DFT results

Compound & Space group & Method & Theoretical smallest direct gap [eV] & experiment \\
\hline
ordered GeS$_{0.5}$Se$_{0.5}$ & Pmn2$_{1}$ & rev-vdW-DF2 & 1.072 & GeS0.5Se0.5 (alloy, Pnma): smallest direct gap 1.38 eV (polarised absorption and photoreflectance) \\